When Hf3W2 (R-3m, rhombohedral) (same cell size and shape as Ta3W2) is calculated with r2SCAN+SOC, the mean density of states in a window of roughly ±0.2 eV centred on EF is 0.816 states/eV per atom. When MoRu3Co2 (P-6m2, hexagonal) is calculated with HISS, the magnetization M is 1.1 μB per atom. When GaB3P4 (Cm, monoclinic) is calculated with DFT-r2SCAN, the electron band mass is 0.32 m_e. When Sn3Si4C3 (R3m, rhombohedral) (+3% biaxial strain in (0001), no Poisson relaxation) is calculated with PET-OMat-S (machine-learned potential), the lowest Γ-point phonon frequency excluding acoustic modes (imaginary reported as negative) is 28.99 cm^-1. We ran HSEsol+SOC on K4Li4SeSTe2 (I4mm) and found that its electron band mass is 0.29 m_e. We ran rVV10 on NbW3Se7Te (P3m1, trigonal) and found that its lowest Γ-point phonon frequency excluding acoustic modes (imaginary reported as negative) is 13.72 cm^-1. When CaInFeF6 (P312, trigonal) is calculated with DFT-PBEsol, the K0 is 29 GPa. We ran LDA+U on CsNaZnS2 (I-4m2, tetragonal) and found that its static dielectric constant ε0 is 12. When Y2ZrScP2 (Immm, orthorhombic) (+1.6% biaxial strain in (001), no Poisson relaxation) is calculated with DFT-PBEsol (remark: without LO-TO splitting), the top zone-centre optical mode is 265 cm^-1. We ran DFT-r2SCAN on VPt (P4/mmm) (+1% biaxial strain in the (001) plane) (remark: without LO-TO splitting) and found that its top zone-centre optical mode is 226 cm^-1. We ran PET-MAD-S 1.6 (machine-learned potential) on Zn4SeS2Te (Cm) and found that its ΔHf is -0.8 eV per atom. We ran DFT-HSE06 on Ba2MnTeO6 (Fm-3m, cubic) (biaxially strained by +0.75% in the (001) plane) (remark: not the ground state) and found that its largest local magnetic moment (spin contribution) is 4.421 μB, its energy relative to the unstrained structure is 0.909 meV atom⁻¹ and its mean in-plane normal stress in the tension-positive convention is 1.396 GPa. In the lab, unstrained Ba2MnTeO6 (Fm-3m) shows an ordered moment of 4.34 μB (for Mn, 2.1 K, neutron powder diffraction). When TiNiCuSi2 (I-4m2, tetragonal) is calculated with DFT-r2SCAN, the mean density of states in a window of roughly ±0.2 eV centred on EF is 0.364 states/eV per atom, the Drude plasma energy ħω_p averaged over directions is 4.112 eV, the intraband plasma frequency ωp (E ∥ ab) is 4.140 eV, the Drude plasma frequency for light polarized along c is 4.056 eV, the directionally averaged resistivity–mean free path product is 13.65 10⁻¹⁶ Ω m² and the bulk resistivity × MFP, basal plane is 13.46 10⁻¹⁶ Ω m². We ran HISS on Cd7S4Te3 (R3m, rhombohedral) and found that its theoretical VBM–CBM gap is 0.9 eV. We ran DFT-r2SCAN on hexagonal Ni3Sn (+2.4% strain applied along the [1-100] axis) and found that its lowest Γ-point phonon frequency excluding acoustic modes (imaginary reported as negative) is 96.53 cm^-1. When Sr2SnO3F2 (P4/nmm, tetragonal) is calculated with DFT-r2SCAN, the electron band mass is 0.40 m_e.